Simulation summary

[r2SCANh] Ba2ClCsS4Sn in P2_1/c: volume per atom = 31 Å³ per atom; vs experiment: volume 30.44 Å³/atom (153 K, diffraction)